monoclinic Zr2TiPtSi4 [Pm], As_Si center (site 2 of 4), under -2% of biaxial strain in the (001) plane (on the ordered crystal's own axes), 25% As / DFT (PBEsol) / lattice constant a: 4.985 Å / lattice constant b: 3.655 Å / lattice constant c: 7.357 Å / mean distance from the doped site to its 9 nearest neighbours: 2.849 Å / change in volume per atom: 4.125 %
RuCuAl4 [R-3m] / DFT (PBE) / lattice constant a: 4.116 Å / lattice constant c: 20.43 Å
In3GaPAs3 [Pmm2] / DFT (PBEsol) / lattice constant a: 4.176 Å / lattice constant b: 8.421 Å / lattice constant c: 5.923 Å
monoclinic ordered Sn0.2Ge0.4Si0.4 [Cm] / r2SCAN meta-GGA / lattice constant a: 21.23 Å / lattice constant b: 4.042 Å / lattice constant c: 5.724 Å / density: 4.493 g/cm³ / mean distance to the nearest neighbour: 2.443 Å / β of the conventional cell: 105.5 °
orthorhombic perovskite scandium orthoaluminate / DFT (PBEsol) / lattice constant a: 5.226 Å / lattice constant b: 7.209 Å / lattice constant c: 4.925 Å; vs lab value: a = 5.232, b = 7.205, c = 4.937 Å (283 K, diffraction, on the paper's own axes)
cubic rubidium fluosilicate [Fm-3m] / r2SCAN meta-GGA (remark: doubtful) / lattice constant a: 8.385 Å; vs lab value: a = 8.47 Å (J1_1 (K2PtCl6 type), diffraction)
orthorhombic TiPtSi2 [Pmn21] / DFT (PBEsol) / lattice constant a: 4.026 Å / lattice constant b: 5.577 Å / lattice constant c: 5.071 Å / density: 8.726 g/cm³ / mean distance to the nearest neighbour: 2.544 Å / shortest distance between two atoms: 2.523 Å
monoclinic ordered Hf0.25Ti0.75Si [Pm], Nb_Ti center (site 3 of 3), 16.7% Nb / DFT (PBEsol) / lattice constant a: 5.045 Å / lattice constant b: 3.660 Å / lattice constant c: 6.568 Å / mean distance from the doped site to its 7 nearest neighbours: 2.640 Å / change in volume per atom: 0.425 %
WMoS2Se2 [R3m], Br substituting for S (next to 3 W), 1 in 8 / r²SCAN+D3(BJ) / lattice constant a: 3.243 Å / lattice constant c: 38.24 Å / mean distance from the doped site to its 3 nearest neighbours: 2.635 Å / change in volume per atom: 0.944 %
PbSiGe2 [P-4m2] / DFT (PBEsol) / lattice constant a: 4.153 Å / lattice constant c: 5.999 Å
orthorhombic tungsten silicide [Immm], Al_Si center, under -0.5% of biaxial strain in the (100) plane, 1 in 18 / DFT (PBEsol) / lattice constant a: 3.186 Å / lattice constant b: 3.223 Å / lattice constant c: 7.775 Å / mean distance from the doped site to its 10 nearest neighbours: 2.623 Å / change in volume per atom: 0.280 %
cubic ordered GaSb0.75P0.25 [P-43m], Se_Sb center, 8.33% Se / r2SCAN meta-GGA / lattice constant a: 5.956 Å / mean distance from the doped site to its 4 nearest neighbours: 2.593 Å / change in volume per atom: -0.333 %
SnSi2 [Cm], P substituting for Si (site 6 of 8), 12.5% P / r2SCAN meta-GGA / lattice constant a: 13.45 Å / lattice constant b: 4.238 Å / lattice constant c: 11.26 Å / mean distance from the doped site to its 4 nearest neighbours: 2.406 Å / change in volume per atom: -0.847 %
Bi4Sb2Te9, Pb substituting for Sb in a sheet, 1 in 4 / DFT (PBEsol) / lattice constant a: 4.331 Å / lattice constant b: 11.40 Å / height between the outermost atoms: 7.564 Å / mean distance from the doped site to its 6 nearest neighbours: 3.171 Å / change in area per atom: 0.342 %
hexagonal Ag3Cu2In [P-6m2], Pd_Ag center (next to 12 Ag), 1 in 12 / r2SCAN meta-GGA / lattice constant a: 2.918 Å / lattice constant c: 13.28 Å / mean distance from the doped site to its 12 nearest neighbours: 2.900 Å / change in volume per atom: -0.839 %
hexagonal MoRu4 [P-6m2] / DFT (PBEsol) / lattice constant a: 2.710 Å / lattice constant c: 21.56 Å